## In3Ga2As5 (1 0 0) (space group I-4m2), thickness t = 4.3 Å
LAK results
remark: doubtful: it includes the strain energy of another functional's geometry
specific surface energy: 0.5 J m-2

## Fe2GaN3 (space group Imm2)
PET-OMat-S (machine-learned potential) results
average volume per atom: 10 Å³/atom

## Ga5PAs4 (space group R3m), (11-20) surface, 7.9 Å film
LAK results
ionization potential: 5.3 eV

## Ga3AlO6 (space group R3), Ge substituting for Ga (site 3 of 3), 1 in 12
GGA-PBEsol results
unit-cell parameter a: 4.969 Å
lattice parameter c: 13.39 Å
⟨d_NN⟩ (dopant site, 6-fold coordination): 2.012 Å
relative variation of the volume per atom: 1.265 %

## RbKSn8P6O24 (space group R3)
MACE-MPA-0 (machine-learned potential) results
compression modulus: 15 GPa

## Al (space group I4/mmm)
GGA-PBEsol results
basal-plane resistivity scaling figure of merit (ρ_0λ): 5.099 10⁻¹⁶ Ω m²
ρ_0λ along c: 5.028 10⁻¹⁶ Ω m²

## TiNiSi4 (space group R-3m), Al replacing Ni, 1-in-4 replacement
PET-OMat-S (machine-learned potential) results
ΔE_sub: 2.6 eV

## Ge (1 1 1), H-terminated 9.8 Å slab
r²SCAN results
ionization potential: 4.6 eV

## Ga4Al2P3Sb3 (space group P-4m2), neutral Ga vacancy (site 1 of 2), 24-atom simulation cell, with respect to the elemental phases
PET-MAD-S 1.6 (machine-learned potential) results
formation enthalpy: 2.7 eV

## InGaSe2 (space group P-3m1), free-standing 2D crystal, N = 4 layers
PBEsol+D3(BJ) results
electron affinity χ: 4.5 eV

## chalcopyrite AgInTe2
r²SCAN results
compression modulus: 41 GPa
experiment: bulk modulus 34.01 GPa (powder)

## NbW3S8 (space group Pmm2), neutral Li interstitial defect, 24-atom simulation cell
rev-vdW-DF2 results
density of states within about 0.4 eV of the Fermi energy: 0.133 states/eV per atom

## In3GaSe4 (space group P3m1), Te substituting for Se (site 4 of 4), 1 in 16
HSE06@PBE results
calculated max. energy gap near E_F: 0.922 eV
calculated HOMO-LUMO energy gap ΔE_HL: 0.922 eV

## GaP (1 1 0), thickness t = 17.3 Å
PBE+D3(BJ) results
ionization potential: 5.3 eV
experiment: ionisation energy 5.98 eV (single crystal, (110) face, 1x1 surface)

## Ti3Nb3Al2C4 (space group P3m1), N substituting for C (site 2 of 4), 25% N
GGA-PBEsol results
unit-cell parameter a: 3.040 Å
lattice parameter c: 18.83 Å
⟨d_NN⟩ (dopant site, 6-fold coordination): 2.168 Å
relative variation of the volume per atom: -1.404 %

## Zn2HfGeO6 (space group R3), vanadium replacing Ge, 1-in-4 replacement
PBEsol+U results
net magnetic moment of the simulation cell (spin only): 1 Bohr magnetons
highest spin moment of any atom: 1.064 Bohr magnetons

## MgFeClI3, free-standing 2D crystal
LAK results
remark: doubtful
calculated band gap: 0.6 eV

## chalcopyrite CuGaS2 (1 1 0) (space group I-42d), thickness t = 5.6 Å
r²SCAN results
remark: doubtful
shortest interatomic distance: 2.178 Å

## bcc Fe (0 0 1) (space group Im-3m), thickness t = 14.2 Å
DFT-LDA results
density of states within about 0.2 eV of the Fermi energy: 1.168 states/eV per atom
spin polarization near the Fermi level: -3.69 %
highest spin moment of any atom: 3.053 Bohr magnetons

## PbSb2Te4 (space group R-3m), free-standing 2D crystal, N = 2 layers
r²SCAN+rVV10 results
ionization potential: 4.8 eV

## CdCl2 (space group R-3m), sheet, 2 layers
r²SCAN+D3(BJ) results
energy of cleavage: 0.2 J m-2

## ilmenite-type LiNbO3 (space group R-3), (10-11) surface, 17.3 Å film
rev-vdW-DF2 results
remark: doubtful: it includes the strain energy of another functional's geometry
specific surface energy: 0.9 J m-2

## eta2-AlCu (space group C2/m), (100) surface, 15.9 Å film
GGA-PBE results
specific surface energy: 1.5 J m-2

## Nb2AsP (space group Imm2)
PET-OMAD-S (machine-learned potential) results
ΔE_f: -0.9 eV/atom

## ZrSSe (space group P3m1), neutral S-on-Se antisite (site 1 of 3), 36-atom simulation cell
HSE results
calculated max. energy gap near E_F: 1.024 eV
calculated HOMO-LUMO energy gap ΔE_HL: 1.024 eV
experiment: ZrSSe (P-3m1): band gap 1.46 eV (single crystal, n-type, approximate)

## hexagonal CdSe (10-10), thickness t = 7.6 Å
WC results
electron affinity χ: 4.4 eV
experiment: CdSe (wurtzite, P63mc): electron affinity 4.95 eV (300 K)

## Y3ScCu4 (space group Im-3m)
GGA-PBE results
average volume per atom: 20 Å³/atom

## HfZrSO3 (space group Amm2)
GGA-PBE results
reciprocal of the direction-averaged inverse hole effective mass: 0.908 m₀

## β-Si3N4, neutral O interstitial defect, 28-atom simulation cell
GGA-PBE results
maximum change in position of a host atom: 0.174 Å

## LaNiGa2 (1 0 0) (space group Cmmm), thickness t = 6.4 Å
GGA-PBE results
density of states within about 0.2 eV of the Fermi energy: 0.901 states/eV per atom

## W4Mo (space group C2/m)
MACE-MPA-0 (machine-learned potential) results
ΔE_f: 0.0 eV/atom

## delafossite AgRhO2, Mn replacing Ag, with 25% manganese
GGA-PBE results
remark: doubtful: the moment doesn't fit the electron count, so bands are partly filled on this k-mesh
net magnetic moment of the simulation cell (spin only): 4.288 Bohr magnetons
highest spin moment of any atom: 3.947 Bohr magnetons